Calculated properties

Task: estimate the r2SCAN+rVV10 result for PbGaF7 in P21/c.
Answer: CBM effective mass 0.47 m_0

Q: What does hybrid DFT (HSE06) give for ZnRh4O8 in Imm2 (remark: the magnetic order is undecided)?
A: The largest local moment is 0.29 Bohr magnetons and the volume magnetization μ0M is 0.15 T.

Task: estimate the DFT (r2SCAN) result for Na2Pd2N in P4/mmm.
Answer: total magnetic moment per atom 0.00 μB/atom

Q: What does r2SCAN+rVV10 give for SbS2 in C2/m?
A: The shear modulus is 17 GPa and the E-modulus is 42 GPa.

Task: estimate the DFT (r2SCAN) result for Sr3Sc4O9 (01-12) in R3.
Answer: surface energy 1.04 J/m2

Q: What does DFT (r2SCAN) give for Ir5Be3Si2 in R-3m?
A: The mass per unit volume is 14.94 g/cm³, the decomposition energy ΔEd (compound minus competing phases) is 3 meV per atom, the cohesive energy (E_coh) is 6.39 eV/atom and the density of states at the Fermi level is 0.10 per eV per atom.

Task: estimate the DFT (r2SCAN) result for CaMnSiO5 in C2/c.
Answer: V/N 10.8 Å^3/atom

Task: estimate the r2SCAN+rVV10 result for a neutral vacancy on the Te sublattice in Ba2Mg2Sb2Te in R-3m (Te-rich).
Answer: energy of formation 4.46 eV

Q: What does r2SCAN+rVV10 give for marcasite CoS2?
A: The formation enthalpy is -0.48 eV/atom.
Measurements on CoS2 (cattierite, Pa-3) find a formation enthalpy of -150.9 kJ/mol (298 K).

Task: estimate the DFT (r2SCAN) result for Ga2Ti2Sn2O9 (100) in Pbam.
Answer: E_vac − E_VBM 5.06 eV

Q: What does DFT (r2SCAN) give for the (0001) surface of Ti4Nb2HgB10O2 in P-6m2?
A: The surface energy is 0.20 J/m2.

Q: What does DFT (r2SCAN) give for Lu2MgZrN4 in I4/mmm?
A: The V/N is 12.4 Å^3/atom.

Task: estimate the r2SCAN+rVV10 result for the (10-2) surface of Tl4SiCS6 in P-1.
Answer: surface energy 0.22 J/m2

Q: What does r2SCAN+rVV10 give for Cu2ZnGeTeS3 in Cm?
A: The mass per unit volume is 5.03 g/cm³, the decomposition energy ΔEd (compound minus competing phases) is 50 meV per atom and the cohesive energy (E_coh) is 3.65 eV/atom.

Task: estimate the DFT (r2SCAN) result for B6AsP5 in P31m.
Answer: bulk modulus K 165 GPa

Q: What does DFT (r2SCAN) give for SrLaSnSbO7 in Imma?
A: The total magnetic moment per atom is 0.00 μB/atom.

Task: estimate the vdW-DF3-opt2 result for Ga2S3 in P321.
Answer: formation enthalpy -0.64 eV/atom
Experiment gives Ga2S3 (Cc) a formation enthalpy of -516.3 kJ/mol (298 K).

Q: What does r2SCAN+U+rVV10 give for CoHPO3·H2O in P1?
A: The V/N is 11.6 Å^3/atom.
Measurements on CoPH3O4 (Pca21) find a volume of 10.02 Å³/atom (diffraction).

Task: estimate the DFT (r2SCAN) result for NaRuO3 in R-3.
Answer: V/N 12.3 Å^3/atom

Task: estimate the DFT (r2SCAN) result for Y4Al4O11 in P1.
Answer: shear modulus 114 GPa and E-modulus 283 GPa

Q: What does DFT (r2SCAN) give for Dy2O2S in P63/mmc?
A: The V/N is 16.4 Å^3/atom.

Task: estimate the DFT (r2SCAN) result for CuNi40IrTe32 in Pm.
Answer: V/N 18.8 Å^3/atom

Task: estimate the DFT (r2SCAN) result for the (0001) surface of RbGd2H2O2 in P63/mmc.
Answer: work function φ 2.45 eV

Task: estimate the DFT (r2SCAN) result for TiPt5Si (112) in P4/mmm.
Answer: surface energy 1.81 J/m2